{"compound": "CrZrN2Cl", "space_group": "F222", "method": "DFT (PBEsol)", "density of states within about 0.4 eV of the Fermi level [states/eV per atom]": 0.512, "largest spin moment on one atom [μB]": 2.189}
{"compound": "Ge3Sn", "space_group": "P3m1", "method": "DFT (PBE)", "density [g/cm³]": 5.200, "mean distance to the nearest neighbour [Å]": 2.551, "lattice constant a [Å]": 4.219, "lattice constant c [Å]": 6.974, "mean distance from the Sn site to its 4 nearest neighbours [Å]": 2.643}
{"compound": "Pt2MnGa", "space_group": "Fm-3m", "system": "lattice parameters set to Co2MnGa values", "method": "DFT (PBEsol)", "mean distance to the nearest neighbour [Å]": 2.439, "mean distance from the Pt site to its 8 nearest neighbours [Å]": 2.439}
{"compound": "NiI2", "space_group": "C2/m", "method": "DFT (PBE)", "net moment [μB per atom]": 0.00}
{"compound": "NbNi3", "space_group": "Pmmn", "system": "-3% (001) biaxial strain", "method": "r2SCAN meta-GGA", "volume [Å³ per atom]": 11.7, "experimental value": "unstrained NbNi3 (Pmmn): volume = 12.44 Å³/atom (diffraction)"}
{"compound": "GaVS4", "space_group": "Cmcm", "system": "under biaxial strain of +1.6% in the (001) plane, other dimensions fixed", "method": "DFT (PBEsol)", "energy relative to the unstrained cell [meV/atom]": 3.353, "mean in-plane stress, positive in tension [GPa]": 1.680}
{"compound": "MgGeNP", "space_group": "P3m1", "system": "+2% uniaxial strain along [11-20]", "method": "DFT (PBEsol)", "hole mass (harmonic mean over directions) [m_e]": 0.313, "energy relative to the unstrained cell [meV/atom]": 3.065, "uniaxial stress, positive in tension [GPa]": 2.897}
{"compound": "ordered Al0.5Ga0.5N", "space_group": "Cm", "method": "HSE06@PBE", "calculated smallest direct gap [eV]": 4.283}